MgRh6P4 (space group P-6m2), +1% biaxial strain in the (0001) plane | PET-MAD-S 1.6 (machine-learned potential) | volume per atom: 13.9 Å3/atom; vs expt.: unstrained MgRh6P4 (P-6m2): volume = 13.69 Å³/atom (diffraction)